Calculated properties

As measured, CuS0.5O2.5 (alloy, C2/m) has a saturation moment per atom of 0.0575 μB (along b, 1.5 K, neutron diffraction). Within r2SCAN, dolerophanite (copper oxysulfate) is found to have a net magnetic moment μ of 0.1 μ_B/atom.